First-principles data

formula & symmetry & case & functional & atomic volume [Å³ per atom] & experimental value \\
\hline
InGa2N3 & No. 156 & - & PBE & 13.2 & - \\
ThRh2 & Fd-3m & - & SevenNet-0 (machine-learned potential) & 18.7 & ThRh2 (P63/mmc): volume = 18.09 Å³/atom (diffraction) \\
carbon dioxide & No. 70 & - & PET-OMAD-S+D3(BJ) (machine-learned potential) & 8.1 & CO2 (Pa-3): volume = 14.82 Å³/atom (150 K, diffraction) \\
caesium lead chloride & No. 38 & - & PET-OMat-S (machine-learned potential) & 36.8 & CsPbCl3 (Pm-3m): volume = 35.22 Å³/atom (diffraction) \\
Hf4NbN5 & I4/mmm & - & PBEsol & 11.2 & - \\
GeSc2Te4 & R-3m & - & PBEsol & 28.9 & - \\
Hf3Cu4As2 & No. 189 & - & PET-OMAD-S (machine-learned potential) & 15.1 & - \\
CoFe & C2/m & - & EAM (force field) & 11.4 & CoFe (Pm-3m): volume = 11.66 Å³/atom (diffraction) \\
CaCdGeP2 & No. 186 & +1% [11-20] uniaxial strain & r²SCAN & 23.4 & - \\
indium monobismuthide & No. 225 & - & r²SCAN & 30.7 & InBi (P4/nmm): volume = 29.88 Å³/atom (diffraction) \\
Ge2Si3 & No. 44 & +0.5% [001] uniaxial strain & PBEsol & 21.1 & - \\
Ga6P5As & P-4m2 & -0.5% uniaxial strain along [100] & GFN1-xTB (tight binding) & 22.7 & - \\
Mg7Li & No. 187 & - & PBEsol & 21.9 & - \\
Pb3Cd2Se5 & No. 12 & ε_biax = +2% in the (001) plane & MACE-MPA-0 (machine-learned potential) & 28.3 & - \\
L12 AuCu3 & Pm-3m & at 16 GPa & MACE-MPA-0 (machine-learned potential) & 12.4 & AuCu3 (Pm-3m) at ambient pressure: volume = 13.08 Å³/atom (diffraction) \\
MgZnSn2O6 & No. 146 & - & SevenNet-l3i5 (machine-learned potential) & 11.8 & - \\
Nb2Se5 & Pmm2 & - & PBEsol & 25.5 & - \\
InAlNSb & No. 156 & - & MACE-MPA-0 (machine-learned potential) & 22.3 & - \\
Mn2SbP2 & No. 194 & - & rev-vdW-DF2 & 15.6 & - \\
NiAs-type nickel monotelluride & - & - & PBEsol & 17.7 & volume = 18.15 Å³/atom (diffraction) \\
Ge3Sn & No. 156 & - & PBEsol & 25.7 & - \\
gold & No. 225 & - & PBEsol & 17.2 & volume = 16.88 Å³/atom (293 K, diffraction) \\
Ti7CN6 & No. 166 & -1.2% [0001] uniaxial strain & PBE & 9.6 & - \\
Cs4Au6S5 & P31m & at 0.5 GPa & PBEsol & 31.0 & Cs4Au6S5 (P31m) at ambient pressure: volume = 32.04 Å³/atom (diffraction) \\
Cd2In & No. 139 & - & PET-MAD-S 1.6 (machine-learned potential) & 23.9 & - \\
tin monophosphide & No. 107 & - & WC & 21.9 & - \\
InGa3N3Sb & No. 156 & ε_biax = -1% in the (0001) plane & rev-vdW-DF2 & 15.7 & - \\
Pt2GeSi & No. 11 & - & PBEsol & 15.6 & - \\
ScGaN2 & No. 115 & - & PBEsol & 12.8 & - \\
InAlP2 & No. 156 & - & LDA & 22.6 & - \\
InGaAl2O6 & No. 146 & ε_biax = -0.8% in the (0001) plane & PET-OMat-S (machine-learned potential) & 10.0 & - \\
ScPb2PS6 & No. 225 & - & PET-OMAD-S (machine-learned potential) & 20.4 & - \\